{"compound": "TlYTe2", "space_group": "R3m", "method": "HISS", "theoretical min. direct gap [eV]": 2.584, "direction-averaged hole mass mh (harmonic mean) [m₀]": 0.224}
{"compound": "MgCdHg2S4", "space_group": "I-42m", "method": "DFT (PBEsol)", "theoretical min. direct gap [eV]": 0.688}
{"compound": "Ba2ZrGeO6", "space_group": "No. 225", "system": "on the lattice of Ba2ZrSnO6", "method": "DD-RSH-CAM+SOC", "theoretical min. direct gap [eV]": 5.844}
{"compound": "Ti2S4Br3Cl", "space_group": "P1", "system": "on the lattice of Hf2S4Br3Cl", "method": "BEEF-vdW", "theoretical min. direct gap [eV]": 0.958}
{"compound": "Sb2Te3", "space_group": "No. 43", "method": "hybrid DFT (HSE06)", "theoretical min. direct gap [eV]": 0.550}
{"compound": "Mg2Hg2Se3Te", "space_group": "No. 156", "method": "HSEsol", "theoretical min. direct gap [eV]": 0.796}
{"compound": "Mg2PbSiSb4", "space_group": "No. 82", "method": "hybrid DFT (HSE06)", "theoretical min. direct gap [eV]": 0.855, "direction-averaged hole mass mh (harmonic mean) [m₀]": 0.155}
{"compound": "Mo3Se4TeS", "space_group": "No. 8", "method": "N12-SX", "theoretical min. direct gap [eV]": 0.869}
{"compound": "BaCu2S2", "space_group": "I41/amd", "system": "-3% biaxial strain in the (001) plane, other dimensions held", "method": "hybrid DFT (HSE06)", "theoretical min. direct gap [eV]": 2.618, "experiment": "unstrained BaCu2S2 (α, Pnma): band gap = 2.3 eV"}
{"compound": "AlB4P3As2", "space_group": "No. 160", "system": "at 6 GPa", "method": "revPBE0", "theoretical min. direct gap [eV]": 3.064}
{"compound": "ordered Mg0.8Zn0.2O", "space_group": "No. 139", "method": "r2SCANh", "theoretical min. direct gap [eV]": 5.391}
{"compound": "ε-MoO3", "method": "HISS+SOC", "theoretical min. direct gap [eV]": 4.937, "experiment": "MoO3 (orthorhombic alpha-MoO3, Pnma): smallest direct gap = 3.2 eV (nanostructure, diffuse reflectance spectroscopy)"}
{"compound": "CaAsH", "space_group": "No. 11", "method": "QSGW", "theoretical min. direct gap [eV]": 2.057}
{"compound": "SnHf2SiO8", "space_group": "No. 65", "method": "SG4", "theoretical min. direct gap [eV]": 1.887}
{"compound": "magnesium mercury iodide Mg2HgI4", "space_group": "No. 166", "method": "DD-r2SCANH", "theoretical min. direct gap [eV]": 4.664}
{"compound": "CaCu2SiS4", "space_group": "No. 121", "system": "on the lattice of SrCu2SiS4", "method": "HISS", "theoretical min. direct gap [eV]": 3.125}
{"compound": "Rb3TaSeTe3", "space_group": "No. 160", "method": "DFT (r2SCAN)", "theoretical min. direct gap [eV]": 1.774}
{"compound": "alpha-Ga2O3", "space_group": "R-3c", "system": "-3.6% biaxial strain in the (10-10) plane", "method": "HISS", "theoretical min. direct gap [eV]": 6.280, "experiment": "unstrained Ga2O3 (α (corundum), R-3c): smallest direct gap = 5.3 eV"}
{"compound": "Sb4Se3", "space_group": "No. 62", "method": "mBJ", "theoretical min. direct gap [eV]": 1.526}
{"compound": "RbIBr2", "space_group": "No. 166", "system": "on the lattice of KIBr2", "method": "DFT (r2SCAN)", "theoretical min. direct gap [eV]": 2.363}
{"compound": "Cs2SnI3Br", "space_group": "No. 107", "method": "DFT (PBEsol)", "theoretical min. direct gap [eV]": 0.838}
{"compound": "Ga6NP5", "space_group": "No. 25", "method": "hybrid DFT (HSE06)", "theoretical min. direct gap [eV]": 1.077}
{"compound": "Ge2SnS2Te", "space_group": "P3m1", "method": "HSEsol", "theoretical min. direct gap [eV]": 0.773}
{"compound": "barium tin tungsten oxide BaSnWO6", "space_group": "No. 149", "method": "DFT (PBEsol)", "theoretical min. direct gap [eV]": 2.475}